First-principles data

1. MnCoGe in P3m1: r²SCAN (remark: metallic, and in good metals electrons carry most of the heat) carrier thermal conductivity LσT at 300 K calculated with PBEsol 15 W/(m K), K/μ 2.18, P-wave velocity VP 5.12 km/s, shear sound velocity 2.73 km/s, mean sound velocity vm 3.05 km/s, Debye temp. 388 K, glass limit of κ_lat 1.1 W/(m K)
2. NiAs-type CuSn: r²SCAN (remark: metallic, and in good metals electrons carry most of the heat) electronic thermal conductivity κe at 300 K estimated using the Wiedemann-Franz law 120 W/(m K), K/μ 2.14, P-wave velocity VP 4.22 km/s, shear sound velocity 2.27 km/s, mean sound velocity vm 2.53 km/s, Debye temp. 284 K, glass limit of κ_lat 0.69 W/(m K)
3. Nb3Sb in Pm-3n: r²SCAN (remark: metallic, and in good metals electrons carry most of the heat) electronic thermal conductivity κe at 300 K estimated using the Wiedemann-Franz law 11 W/(m K), K/μ 2.08, P-wave velocity VP 5.73 km/s, shear sound velocity 3.10 km/s, mean sound velocity vm 3.46 km/s, Debye temp. 390 K, glass limit of κ_lat 0.95 W/(m K); vs lab value: Debye temperature = 345 K (by calorimetry)
4. Y₂MgRh in P4/mmm, #123: r²SCAN (remark: metallic, and in good metals electrons carry most of the heat) electronic thermal conductivity κe at 300 K estimated using the Wiedemann-Franz law 32 W/(m K), K/μ 2.58, P-wave velocity VP 4.10 km/s, shear sound velocity 2.07 km/s, mean sound velocity vm 2.33 km/s, Debye temp. 240 K, glass limit of κ_lat 0.55 W/(m K)
5. CrZn₈ in I4/mmm, #139: r²SCAN (remark: metallic, and in good metals electrons carry most of the heat) carrier thermal conductivity LσT at 300 K calculated with PBEsol 61 W/(m K), K/μ 2.48, P-wave velocity VP 4.44 km/s, shear sound velocity 2.27 km/s, mean sound velocity vm 2.54 km/s, Debye temp. 313 K, glass limit of κ_lat 0.85 W/(m K)
6. Tm₄Ir₇Ge₆ in Im-3m, #229: r²SCAN (remark: metallic, and in good metals electrons carry most of the heat) electronic thermal conductivity κe at 300 K estimated using the Wiedemann-Franz law 19 W/(m K), K/μ 1.64, P-wave velocity VP 4.78 km/s, shear sound velocity 2.77 km/s, mean sound velocity vm 3.08 km/s, Debye temp. 358 K, glass limit of κ_lat 0.88 W/(m K)
7. zeta-Fe2N-type tungsten hemicarbide: r²SCAN (remark: metallic, and in good metals electrons carry most of the heat) electronic thermal conductivity κe at 300 K estimated using the Wiedemann-Franz law 22 W/(m K), K/μ 2.00, P-wave velocity VP 5.90 km/s, shear sound velocity 3.23 km/s, mean sound velocity vm 3.60 km/s, Debye temp. 463 K, glass limit of κ_lat 1.3 W/(m K); vs lab value: W2C (phase not stated): Debye temperature = 330 K
8. V₆MoRu in P4/mmm, #123: r²SCAN (remark: metallic, and in good metals electrons carry most of the heat) electronic thermal conductivity κe at 300 K estimated using the Wiedemann-Franz law 60 W/(m K), K/μ 3.81, P-wave velocity VP 6.27 km/s, shear sound velocity 2.76 km/s, mean sound velocity vm 3.12 km/s, Debye temp. 391 K, glass limit of κ_lat 1.2 W/(m K)
9. TiTaMo₄ in Cmmm, #65: r²SCAN (remark: metallic, and in good metals electrons carry most of the heat) electronic thermal conductivity κe at 300 K estimated using the Wiedemann-Franz law 120 W/(m K), K/μ 2.16, P-wave velocity VP 5.91 km/s, shear sound velocity 3.16 km/s, mean sound velocity vm 3.53 km/s, Debye temp. 417 K, glass limit of κ_lat 1.1 W/(m K)
10. CsCl-type PdIn: r²SCAN (remark: metallic, and in good metals electrons carry most of the heat) electronic thermal conductivity κe at 300 K estimated using the Wiedemann-Franz law 71 W/(m K), K/μ 3.82, P-wave velocity VP 4.14 km/s, shear sound velocity 1.82 km/s, mean sound velocity vm 2.06 km/s, Debye temp. 236 K, glass limit of κ_lat 0.64 W/(m K)
11. LaAuAl₅ in P4/mmm, #123: r²SCAN (remark: metallic, and in good metals electrons carry most of the heat) electronic thermal conductivity κe at 300 K estimated using the Wiedemann-Franz law 32 W/(m K), K/μ 1.56, P-wave velocity VP 5.16 km/s, shear sound velocity 3.03 km/s, mean sound velocity vm 3.36 km/s, Debye temp. 368 K, glass limit of κ_lat 0.84 W/(m K)
12. Sc₄NiIr₃ in I4/mmm, #139: r²SCAN (remark: metallic, and in good metals electrons carry most of the heat) electronic thermal conductivity κe at 300 K estimated using the Wiedemann-Franz law 85 W/(m K), K/μ 2.47, P-wave velocity VP 4.90 km/s, shear sound velocity 2.51 km/s, mean sound velocity vm 2.82 km/s, Debye temp. 330 K, glass limit of κ_lat 0.86 W/(m K)
13. V₃Rh₅ in Amm2, #38: r²SCAN (remark: metallic, and in good metals electrons carry most of the heat) electronic thermal conductivity κe at 300 K estimated using the Wiedemann-Franz law 13 W/(m K), K/μ 2.17, P-wave velocity VP 6.31 km/s, shear sound velocity 3.37 km/s, mean sound velocity vm 3.76 km/s, Debye temp. 471 K, glass limit of κ_lat 1.3 W/(m K)
14. Cu₃Si (tricopper silicide) in Imm2, #44: r²SCAN (remark: metallic, and in good metals electrons carry most of the heat) electronic thermal conductivity κe at 300 K estimated using the Wiedemann-Franz law 110 W/(m K), K/μ 2.59, P-wave velocity VP 5.62 km/s, shear sound velocity 2.84 km/s, mean sound velocity vm 3.18 km/s, Debye temp. 418 K, glass limit of κ_lat 1.2 W/(m K)
15. ScMoGe in Pnma, #62: r²SCAN (remark: metallic, and in good metals electrons carry most of the heat) carrier thermal conductivity LσT at 300 K calculated with PBEsol 23 W/(m K), K/μ 1.68, P-wave velocity VP 6.15 km/s, shear sound velocity 3.54 km/s, mean sound velocity vm 3.94 km/s, Debye temp. 452 K, glass limit of κ_lat 1.1 W/(m K)
16. EuAuGe in Imm2, #44: r²SCAN (remark: metallic, and in good metals electrons carry most of the heat) carrier thermal conductivity LσT at 300 K calculated with PBEsol 18 W/(m K), K/μ 1.82, P-wave velocity VP 3.44 km/s, shear sound velocity 1.94 km/s, mean sound velocity vm 2.16 km/s, Debye temp. 228 K, glass limit of κ_lat 0.51 W/(m K)